Simulation summary

Task: estimate the PET-MAD-S 1.6 (machine-learned potential) result for trigonal In<sub>3</sub>PAsSb (space group No. 156).
Answer: bulk elastic modulus 53 GPa

Task: estimate the PBE result for B2 RhIn.
Answer: bulk elastic modulus 149 GPa

Q: What does SevenNet-l3i5 (machine-learned potential) give for orthorhombic zirconium silicate (ZrSiO<sub>4</sub>) (space group No. 65)?
A: The bulk elastic modulus is 247 GPa.
Experimentally, ZrSiO4 (I41/amd) has a bulk modulus of 229.3 GPa (single crystal, 295 K, Voigt-Reuss-Hill average of measured adiabatic elastic constants).

Q: What does PBEsol give for CsRbH2 (space group P4/mmm)?
A: The bulk elastic modulus is 15 GPa.

Task: estimate the EAM (force field) result for tetragonal FeCoNi (space group No. 107).
Answer: bulk elastic modulus 155 GPa
In experiments on FeCoNi (alloy, Fm-3m), the bulk modulus is 177 GPa (from single-crystal sound velocities).

Q: What does PET-OMAD-S (machine-learned potential) give for monoclinic LuScIn<sub>2</sub>N<sub>4</sub> (space group No. 8)?
A: The bulk elastic modulus is 187 GPa.

Q: What does SevenNet-0 (machine-learned potential) give for tetragonal yttrium tantalate (YTaO<sub>4</sub>) (space group No. 109)?
A: The bulk elastic modulus is 171 GPa.

Task: estimate the EAM (force field) result for cubic TiNi<sub>3</sub> (space group No. 221) (on the lattice of FeNi3).
Answer: bulk elastic modulus 247 GPa

Q: What does EAM (force field) give for fcc lead?
A: The bulk elastic modulus is 45 GPa.
Experimentally, it has a bulk modulus of 43 GPa (fcc).

Q: What does PET-MAD-S 1.6 (machine-learned potential) give for rhombohedral HfZr<sub>2</sub>V<sub>2</sub>N<sub>5</sub> (space group No. 166)?
A: The bulk elastic modulus is 247 GPa.

Task: estimate the PBEsol result for rhombohedral ordered YSc<sub>0.5</sub>In<sub>0.5</sub>N<sub>2</sub> (space group No. 160).
Answer: bulk elastic modulus 180 GPa

Task: estimate the LDA result for AlBNAs (space group P-6m2).
Answer: bulk elastic modulus 77 GPa

Task: estimate the PET-MAD-S 1.6+D3(BJ) (machine-learned potential) result for rhombohedral InGa<sub>3</sub>Al<sub>2</sub>P<sub>6</sub> (space group No. 146).
Answer: bulk elastic modulus 80 GPa

Q: What does GFN1-xTB (tight binding) give for cubic tin (Sn) (space group No. 225)?
A: The bulk elastic modulus is 187 GPa.
In experiments on Sn (I41/amd), the bulk modulus is 52 GPa (polycrystal, annealed, commercial purity).

Q: What does PBEsol give for TiSiO4 (space group F-43m)?
A: The bulk elastic modulus is 116 GPa.

Q: What does optB88-vdW give for B2 AlRh (space group Pm-3m) (on the lattice of FeRh)?
A: The bulk elastic modulus is 197 GPa.

Task: estimate the SevenNet-l3i5 (machine-learned potential) result for orthorhombic Ti<sub>2</sub>PtNiSi<sub>2</sub> (space group No. 31).
Answer: bulk elastic modulus 175 GPa

Task: estimate the MACE-MPA-0 (machine-learned potential) result for monoclinic ordered Ta<sub>0.25</sub>Nb<sub>0.75</sub>O<sub>2</sub> (space group No. 12).
Answer: bulk elastic modulus 229 GPa

Q: What does r2SCAN give for cubic strontium hafnate (space group No. 221)?
A: The bulk elastic modulus is 180 GPa.

Task: estimate the PBEsol result for NaCl-type lanthanum monoselenide.
Answer: bulk elastic modulus 78 GPa
Experimentally, it has a bulk modulus of 74 GPa.

Q: What does RPBE give for tetragonal YInN<sub>2</sub> (space group No. 123)?
A: The bulk elastic modulus is 141 GPa.

Task: estimate the PBEsol result for orthorhombic lithium scandate (LiScO<sub>2</sub>) (space group No. 62).
Answer: bulk elastic modulus 98 GPa

Task: estimate the PBE result for wurtzite gallium nitride (on the lattice of AlN).
Answer: bulk elastic modulus 258 GPa
Experiment gives GaN (wurtzite, P63mc) a bulk modulus of 187 GPa (bulk material, high-pressure X-ray diffraction).

Q: What does GFN1-xTB (tight binding) give for Al3P2As (space group P3m1)?
A: The bulk elastic modulus is 69 GPa.

Q: What does LDA give for wurtzite aluminum phosphide (space group No. 186)?
A: The bulk elastic modulus is 89 GPa.
Measurements on AlP (F-43m) find a bulk modulus of 95 GPa.

Q: What does SevenNet-l3i5 (machine-learned potential) give for SnSi4Ge5 (space group Cm)?
A: The bulk elastic modulus is 70 GPa.

Q: What does PET-OMat-S (machine-learned potential) give for Ga6PAs5 (space group P3m1)?
A: The bulk elastic modulus is 62 GPa.

Q: What does LDA give for orthorhombic ordered Sn<sub>0.5</sub>Si<sub>0.5</sub>O<sub>2</sub> (space group No. 65)?
A: The bulk elastic modulus is 248 GPa.

Task: estimate the PET-OMAD-S (machine-learned potential) result for monoclinic SnGeSiN<sub>4</sub> (space group No. 6).
Answer: bulk elastic modulus 160 GPa

Q: What does r2SCAN+D3(BJ)+SOC give for cesium-I?
A: The bulk elastic modulus is 2 GPa.
In experiments on it, the bulk modulus is 2 GPa (300 K).

Task: estimate the SevenNet-l3i5 (machine-learned potential) result for monoclinic Lu<sub>3</sub>In<sub>2</sub>As<sub>5</sub> (space group No. 12).
Answer: bulk elastic modulus 70 GPa

Task: estimate the PBE result for Cd2ZnS3 (space group P3m1).
Answer: bulk elastic modulus 58 GPa